First-principles data

compound & symmetry & theory & result & experimental value \\
\hline
η-Sn$_{4}$Au & #68 & PBEsol + spin-orbit coupling & plasma frequency along the a axis 5.4 eV; plasma frequency along the b axis 5.1 eV; plasma energy along the c axis 5.1 eV & - \\
W$_{3}$Ti & #71 & PBEsol + spin-orbit coupling & Drude plasma energy 5.5 eV; ⟨v_F²⟩^(1/2) 0.48 ×10⁶ m/s; DOS at E$_{F}$ summed over both spin channels 0.78 per eV per atom; λ$_{ep}$ 0.34; electron–phonon transport coupling constant λ$_{tr}$ 0.34; phonon energy at 50% of the integrated transport EPC strength λ$_{tr}$ 21 meV & - \\
Zn$_{3}$Pt$_{2}$Pd & #123 & DFT (r2SCAN) & plasma frequency along the a axis 6.5 eV; plasma energy along the c axis 8.5 eV & - \\
Pd$_{3}$Ca$_{2}$Ge & #166 & DFT (r2SCAN) & Drude plasma energy 4.2 eV; ⟨v_F²⟩^(1/2) 0.68 ×10⁶ m/s; DOS at E$_{F}$ summed over both spin channels 0.27 per eV per atom; λ$_{ep}$ 0.20; electron–phonon transport coupling constant λ$_{tr}$ 0.21; phonon energy at 50% of the integrated transport EPC strength λ$_{tr}$ 14 meV & - \\
B11 TiAg & P4/nmm & DFT (r2SCAN) & Drude plasma energy 4.4 eV; ⟨v_F²⟩^(1/2) 0.63 ×10⁶ m/s; ω$_{log}$ 17 meV; α²F(ω)/ω-weighted RMS phonon energy 21 meV; product λ⟨ω²⟩ of electron-phonon coupling strength and mean-square phonon energy 76 meV²; phonon energy at which the cumulative electron-phonon coupling λ(ω) reaches half its total 18 meV & - \\
GaCu$_{2}$Ca$_{2}$ & #71 & DFT (r2SCAN) & plasma frequency along the a axis 5.9 eV; plasma frequency along the b axis 4.3 eV; plasma energy along the c axis 2.7 eV & - \\
Sc$_{2}$BaSb$_{2}$O & #123 & PBEsol + spin-orbit coupling & Drude plasma energy 2.2 eV; ⟨v_F²⟩^(1/2) 0.45 ×10⁶ m/s; ω$_{log}$ 19 meV; α²F(ω)/ω-weighted RMS phonon energy 27 meV; product λ⟨ω²⟩ of electron-phonon coupling strength and mean-square phonon energy 140 meV²; phonon energy at which the cumulative electron-phonon coupling λ(ω) reaches half its total 20 meV & - \\
Pt$_{5}$Se$_{4}$ & #14 & DFT-PBEsol & Drude plasma energy 3.4 eV; ⟨v_F²⟩^(1/2) 0.49 ×10⁶ m/s; DOS at E$_{F}$ summed over both spin channels 0.33 per eV per atom; λ$_{ep}$ 0.23; electron–phonon transport coupling constant λ$_{tr}$ 0.23; phonon energy at 50% of the integrated transport EPC strength λ$_{tr}$ 14 meV & - \\
C15b Laves phase SnCu$_{4}$Mg & - & PBEsol + spin-orbit coupling & Drude plasma energy 4.3 eV; ⟨v_F²⟩^(1/2) 0.81 ×10⁶ m/s; ω$_{log}$ 13 meV; α²F(ω)/ω-weighted RMS phonon energy 16 meV; product λ⟨ω²⟩ of electron-phonon coupling strength and mean-square phonon energy 39 meV²; phonon energy at which the cumulative electron-phonon coupling λ(ω) reaches half its total 13 meV & - \\
AlGa$_{6}$Y$_{2}$ & #164 & DFT (r2SCAN) & Drude plasma energy 4.7 eV; ⟨v_F²⟩^(1/2) 0.77 ×10⁶ m/s; DOS at E$_{F}$ summed over both spin channels 0.27 per eV per atom; λ$_{ep}$ 0.43; electron–phonon transport coupling constant λ$_{tr}$ 0.43; phonon energy at 50% of the integrated transport EPC strength λ$_{tr}$ 13 meV & - \\
RhRuTaMg & #216 & PBEsol + spin-orbit coupling & Drude plasma energy 1.8 eV; ⟨v_F²⟩^(1/2) 0.44 ×10⁶ m/s; ω$_{log}$ 19 meV; α²F(ω)/ω-weighted RMS phonon energy 22 meV; product λ⟨ω²⟩ of electron-phonon coupling strength and mean-square phonon energy 21 meV²; phonon energy at which the cumulative electron-phonon coupling λ(ω) reaches half its total 20 meV & - \\
SnPtSm & #189 & DFT (r2SCAN) & Drude plasma energy 2.7 eV; ⟨v_F²⟩^(1/2) 0.46 ×10⁶ m/s; DOS at E$_{F}$ summed over both spin channels 0.29 per eV per atom; λ$_{ep}$ 0.20; electron–phonon transport coupling constant λ$_{tr}$ 0.23; phonon energy at 50% of the integrated transport EPC strength λ$_{tr}$ 10 meV & - \\
zeta′-SnAu$_{5}$ & - & PBEsol + spin-orbit coupling & plasma frequency along the a axis 6.2 eV; plasma energy along the c axis 5.5 eV & - \\
D022 Ga$_{3}$Hf & - & DFT (r2SCAN) & plasma frequency along the a axis 5.7 eV; plasma energy along the c axis 5.2 eV & - \\
BaPdPtSb2 & I4/mmm & PBEsol + spin-orbit coupling & Drude plasma energy 3.1 eV; ⟨v_F²⟩^(1/2) 0.47 ×10⁶ m/s; DOS at E$_{F}$ summed over both spin channels 0.39 per eV per atom; λ$_{ep}$ 0.50; electron–phonon transport coupling constant λ$_{tr}$ 0.48; phonon energy at 50% of the integrated transport EPC strength λ$_{tr}$ 9.2 meV & - \\
SnPt$_{2}$Y & #194 & PBEsol + spin-orbit coupling & Drude plasma energy 4.4 eV; ⟨v_F²⟩^(1/2) 0.55 ×10⁶ m/s; ω$_{log}$ 12 meV; α²F(ω)/ω-weighted RMS phonon energy 14 meV; product λ⟨ω²⟩ of electron-phonon coupling strength and mean-square phonon energy 61 meV²; phonon energy at which the cumulative electron-phonon coupling λ(ω) reaches half its total 11 meV & - \\
NiCrAs & #189 & DFT-PBEsol & majority-spin plasma energy 1.7 eV; majority-spin DOS at E$_{F}$ 0.60 per eV per atom; majority-spin electron–phonon coupling constant λ 0.76; majority-spin transport electron-phonon coupling constant 0.73; Drude plasma energy ħω_p in the minority-spin channel 1.2 eV; N(E$_{F}$) for minority spin 0.12 per eV per atom & - \\
ZnPt$_{2}$PdSc$_{4}$ & #166 & DFT (r2SCAN) & Drude plasma energy 4.8 eV; ⟨v_F²⟩^(1/2) 0.52 ×10⁶ m/s; ω$_{log}$ 8.3 meV; α²F(ω)/ω-weighted RMS phonon energy 13 meV; product λ⟨ω²⟩ of electron-phonon coupling strength and mean-square phonon energy 94 meV²; phonon energy at which the cumulative electron-phonon coupling λ(ω) reaches half its total 6.6 meV & - \\
4H-Au & - & PBEsol + spin-orbit coupling & Drude plasma energy 8.3 eV; ⟨v_F²⟩^(1/2) 1.20 ×10⁶ m/s; DOS at E$_{F}$ summed over both spin channels 0.31 per eV per atom; λ$_{ep}$ 0.22; electron–phonon transport coupling constant λ$_{tr}$ 0.21; phonon energy at 50% of the integrated transport EPC strength λ$_{tr}$ 8.9 meV & Au (Fm-3m): plasma energy = 9 eV (approximate, Drude plasma energy), electron–phonon coupling constant = 0.13 (femtosecond pump-probe reflectivity) \\
α-MgPd3 & I4/mmm & DFT (r2SCAN) & Drude plasma energy 4.3 eV; ⟨v_F²⟩^(1/2) 0.31 ×10⁶ m/s; DOS at E$_{F}$ summed over both spin channels 1.09 per eV per atom; λ$_{ep}$ 0.36; electron–phonon transport coupling constant λ$_{tr}$ 0.35; phonon energy at 50% of the integrated transport EPC strength λ$_{tr}$ 14 meV & - \\
SmRu2B2 & Fddd & DFT (r2SCAN) & plasma frequency along the a axis 1.9 eV; plasma frequency along the b axis 3.4 eV; plasma energy along the c axis 3.1 eV & - \\
ThPtGa & P-62m & PBEsol + spin-orbit coupling & plasma frequency along the a axis 2.3 eV; plasma energy along the c axis 3.3 eV & - \\
GaRhTh & #189 & PBEsol + spin-orbit coupling & plasma frequency along the a axis 2.8 eV; plasma energy along the c axis 3.8 eV & - \\
tetragonal Ni$_{3}$Ta & - & DFT (r2SCAN) & Drude plasma energy 4.3 eV; ⟨v_F²⟩^(1/2) 0.49 ×10⁶ m/s; ω$_{log}$ 20 meV; α²F(ω)/ω-weighted RMS phonon energy 22 meV; product λ⟨ω²⟩ of electron-phonon coupling strength and mean-square phonon energy 79 meV²; phonon energy at which the cumulative electron-phonon coupling λ(ω) reaches half its total 22 meV & - \\
Zr5Sn3N & P63/mcm & PBEsol + spin-orbit coupling & Drude plasma energy 2.5 eV; ⟨v_F²⟩^(1/2) 0.29 ×10⁶ m/s; DOS at E$_{F}$ summed over both spin channels 0.52 per eV per atom; λ$_{ep}$ 0.36; electron–phonon transport coupling constant λ$_{tr}$ 0.38; phonon energy at 50% of the integrated transport EPC strength λ$_{tr}$ 15 meV & - \\
Ga$_{16}$Ni$_{7}$Ti$_{6}$ & #225 & DFT (r2SCAN) & Drude plasma energy 2.0 eV; ⟨v_F²⟩^(1/2) 0.25 ×10⁶ m/s; DOS at E$_{F}$ summed over both spin channels 0.32 per eV per atom; λ$_{ep}$ 0.33; electron–phonon transport coupling constant λ$_{tr}$ 0.32; phonon energy at 50% of the integrated transport EPC strength λ$_{tr}$ 11 meV & - \\
HgSb$_{2}$ & #164 & DFT (r2SCAN) & plasma frequency along the a axis 4.8 eV; plasma energy along the c axis 5.6 eV & - \\
ThSi2-type BaGe$_{2}$ & - & DFT (r2SCAN) & Drude plasma energy 2.7 eV; ⟨v_F²⟩^(1/2) 0.45 ×10⁶ m/s; ω$_{log}$ 10 meV; α²F(ω)/ω-weighted RMS phonon energy 12 meV; product λ⟨ω²⟩ of electron-phonon coupling strength and mean-square phonon energy 130 meV²; phonon energy at which the cumulative electron-phonon coupling λ(ω) reaches half its total 9.5 meV & - \\
Ni$_{4}$TmP$_{2}$ & #136 & DFT (r2SCAN) & plasma frequency along the a axis 2.4 eV; plasma energy along the c axis 3.1 eV & - \\
NiAs-type BiNi & #194 & DFT (r2SCAN) & plasma frequency along the a axis 6.7 eV; plasma energy along the c axis 5.9 eV & - \\
AlNiY & #189 & DFT (r2SCAN) & Drude plasma energy 4.1 eV; ⟨v_F²⟩^(1/2) 0.39 ×10⁶ m/s; ω$_{log}$ 15 meV; α²F(ω)/ω-weighted RMS phonon energy 19 meV; product λ⟨ω²⟩ of electron-phonon coupling strength and mean-square phonon energy 190 meV²; phonon energy at which the cumulative electron-phonon coupling λ(ω) reaches half its total 16 meV & - \\
WC-type VN & - & DFT (r2SCAN) & plasma frequency along the a axis 1.7 eV; plasma energy along the c axis 1.5 eV & VN (Fm-3m): plasma energy = 8.04 eV (film, 295 K, Drude-Lorentz fit to published optical spectra) \\